HSE06 hybrid DFT gives N_{C} (q = 0) in monoclinic PbC₂N₂S₂ [C2/c, No. 15] (28-atom cell) a computed widest gap in the density of states around EF of 1.781 eV, a computed electronic gap between occupied and empty levels of 1.781 eV, a total spin magnetic moment of the cell of 1 μ_B and a maximum spin magnetic moment on a single atom of 0.729 μ_B.

When Al0.5In0.5N (alloy, wurtzite, P63mc) is measured, the optical gap is 2.56 eV (film, sputtered on sapphire, degenerate n-type 10^20-10^21 cm-3, Burstein-Moss shifted). HSE06 hybrid DFT gives InAlN2 [Pmn21] a computed widest gap in the density of states around EF of 2.222 eV and a computed electronic gap between occupied and empty levels of 2.222 eV.

DFT (PBEsol) predicts that V_{Ca} (q = 0) (5-fold site) in orthorhombic calcium niobium nitride Ca₃NbN₃ [Cmcm, No. 63] (28-atom cell) (remark: doubtful: the moment doesn't fit the electron count, so bands are partly filled on this k-mesh) has a computed widest gap in the density of states around EF of 0.516 eV and a computed electronic gap between occupied and empty levels of 0.000 eV.

When AgCNS (C2/c) is measured, the band gap is 3.4 eV (powder, nanostructure, diffuse reflectance). SOGGA gives orthorhombic AgCNS a computed widest gap in the density of states around EF of 2.177 eV and a computed electronic gap between occupied and empty levels of 2.177 eV.

HSE06 hybrid DFT predicts that a neutral Sc vacancy in ScZn2SbO6 [R3] (40-atom cell) has a computed widest gap in the density of states around EF of 3.095 eV, a computed electronic gap between occupied and empty levels of 0.362 eV, a total spin magnetic moment of the cell of 3 μ_B and a maximum spin magnetic moment on a single atom of 0.453 μ_B.

Experiment gives undoped Se (grey (trigonal), P3121) a band gap of 1.8 eV. rev-vdW-DF2 predicts that Be_{Se} in trigonal Se [P3₁21, No. 152] (3.7% Be) (remark: doubtful) has a computed widest gap in the density of states around EF of 0.557 eV and a computed electronic gap between occupied and empty levels of 0.557 eV.

DFT-LDA predicts that Rb2MoO4 [C2/m] has a computed widest gap in the density of states around EF of 4.305 eV and a computed electronic gap between occupied and empty levels of 4.305 eV.

mBEEF gives V_{As} (q = 0) in monoclinic CsAsH [C2/m, No. 12] (54-atom cell) a computed widest gap in the density of states around EF of 1.335 eV and a computed electronic gap between occupied and empty levels of 0.000 eV.